Simulation summary

| Formula | Space group | Case | Functional | Remark | Result | measured |
|---|---|---|---|---|---|---|
| delafossite PdCoO₂ | - | Nb dopant on a Co site (Nb_Co), dopant: Nb, 14.3% | r²SCAN | doubtful: the average over energy may be far from the value at the Fermi level itself, and can even change the other way | density of states within about 0.4 eV of the Fermi level 0.379 states/eV per atom | - |
| C₂Sn₅Pb | Pmm2 | - | PET-OMat-S (machine-learned potential) | - | volume 26.1 Å³/atom | - |
| pentavanadium octasulfide (V₅S₈) | C2/m | Zr dopant on a vanadium site (Zr_V) (site 1 of 3), substituted fraction x = 1/10 | r²SCAN | - | net spin moment of the cell 17 μB; largest spin moment on one atom 1.984 μB | - |
| Sr₅Se₄Te | I4/m | (0 0 1) slab, 12.6 Å slab | MACE-MPA-0 (machine-learned potential) | - | surface energy 0.32 J/m2 | - |
| KNa₂Sb | Fm-3m | (1 1 0) slab, 8.2 Å slab | GGA-PBEsol | - | mean distance to the nearest neighbour 3.206 Å; distance between the film's outermost nuclei 5.762 Å; shortest distance between two atoms 3.105 Å | - |
| Ge₅SSe₃Te | R3m | (11-20) slab, 7.9 Å slab | r²SCAN | - | ionization energy 5.08 eV | - |
| W₃SnS₄Se₄ | Pm | As dopant on a S site (As_S) (site 1 of 4), substituted fraction x = 1/8 | HSE06+D3(BJ) | - | density of states within about 0.4 eV of the Fermi level 0.252 states/eV per atom | - |
| scandium monoselenide (ScSe) | P-6m2 | S dopant on a Se site (S_Se), substituted fraction x = 1/18 | GGA-PBEsol | - | density of states within about 0.4 eV of the Fermi level 0.993 states/eV per atom | - |
| CdZnGeO₄ | Imma | In dopant on a Zn site (In_Zn), substituted fraction x = 1/4 | HSE | doubtful: it includes the strain energy of another functional's geometry | substitution energy 0.99 eV | - |
| Cu₂InAlS₄ | Fmm2 | - | revM06 | - | theoretical band gap 3.60 eV | - |
| Sc₂ZrCoCu₂Al₃ | Amm2 | (0 1 0) slab, 22.6 Å slab | r²SCAN | - | density of states within about 0.2 eV of the Fermi level 0.825 states/eV per atom | - |
| perovskite lanthanum yttriate | - | Ba dopant on an Y site (Ba_Y), dopant: Ba, 25% | GGA-PBEsol | - | net spin moment of the cell 1 μB; largest spin moment on one atom 0.411 μB | - |
| iron monoaluminide (FeAl) | Pm-3m | Au dopant on a Fe site (Au_Fe), substituted fraction x = 1/16 | r²SCAN | doubtful: the cells may be in different spin or electronic states, so their differences needn't come from the stated change | density of states within about 0.4 eV of the Fermi level 0.749 states/eV per atom; spin polarisation near the Fermi level -49.35 %; net spin moment of the cell 17.36 μB; largest spin moment on one atom 2.118 μB | - |
| clinopyroxene magnesium metagermanate | C2/c | Sn dopant on a Ge site (Sn_Ge), substituted fraction x = 1/8 | r²SCAN | - | theoretical widest gap near the Fermi level 3.121 eV; theoretical gap between filled and empty levels 3.121 eV | undoped MgGeO3 (Pbca): optical gap = 5.68 eV (polycrystal, 295 K, diffuse reflectance) |
| Zr₄PtCu | I422 | - | optPBE-vdW | doubtful: it includes the strain energy of another functional's geometry | energy of formation -0.46 eV/atom | - |
| Ta₃NbV | C2/m | (1 0 0) slab, 13.2 Å slab | HSE | - | theoretical band gap 0.00 eV | - |